crystal; symmetry; system; expt.; functional; remark; result
SrYSb; I4/mmm; (001) facet, 8.6-Å-thick slab; -; GGA-PBEsol; -; surface energy 0.40 J/m2
Cu2O; Cmcm; (100) facet, 3.7-Å-thick slab; bulk Cu2O (cuprite, Pn-3m): band gap 2.17 eV; vdW-DF3-opt2; -; calculated bandgap 1.10 eV
TiMo2SiC4; P3m1; (11-20) facet, 5.0-Å-thick slab; -; r²SCAN; -; surface energy 1.88 J/m2
PdNiAuIn2; P3m1; neutral gold antisite on the nickel site (next to 1 Au, 7 In and 3 Ni), 30-atom supercell, referenced to the pure elements; -; r²SCAN; -; E_form -0.21 eV
Ti3Si2Ge4; C2; -; -; PET-MAD-S 1.6 (machine-learned potential); -; "G_VRH 81.93 GPa; Young's modulus (Voigt–Reuss–Hill average) 198.3 GPa; maximum zone-centre vibrational frequency of the computational cell 328.1 1/cm; alloy formation enthalpy from the P6222 parent compounds TiSi2 and TiGe2 18.61 meV atom⁻¹; Poisson's ratio (Voigt–Reuss–Hill average) 0.210; v_L (polycrystal) 6.117 km s⁻¹"
Ta4FeP; P4/mcc; platinum substitutional on iron, site fraction 1/4; -; vdW-DF-cx; -; density of states within about 0.4 eV of the Fermi energy 0.811 states/eV per atom
LuCuCoP2; F222; -; -; GGA-PBEsol; -; density of states within about 0.4 eV of the Fermi energy 0.343 states/eV per atom
Fe2Rh8PtAuGa4; I4/mmm; -; -; HSE12s; doubtful: it relaxed to a cell whose proportions differ from the given one's by over 8%; calculated bandgap 0.00 eV
Mg6LaSc; P4/mmm; zirconium substitutional on scandium, site fraction 1/4; -; GGA-PBEsol; -; substitution energy 0.54 eV
AlBrI2; Cm; neutral iodine antisite on the bromine site, supercell size: 36 atoms; -; HSE06+D3; -; "calculated largest energy gap near the Fermi level 3.325 eV; calculated E_LUMO − E_HOMO 3.325 eV"
Nb3Mn5Co3Al; P3m1; -; -; r²SCAN; -; density of states within about 0.4 eV of the Fermi energy 1.137 states/eV per atom
CaSn2S5; P-1; (110) facet, 7.7-Å-thick slab; -; HSE06; -; "avg. NN distance r_NN 2.468 Å; extent of the slab's atomic coordinates along the surface normal 6.748 Å; shortest nearest-neighbor distance 2.306 Å"